Computed values

| Formula | Space group | Method | V/N [Å³/atom] | experiment |
|---|---|---|---|---|
| AgAlOSe | Pmm2 | PBE+D3(BJ) | 23.8 | - |
| rhombohedral GeTe | - | PW91 | 28.0 | GeTe (Fm-3m): volume = 27.27 Å³/atom (diffraction) |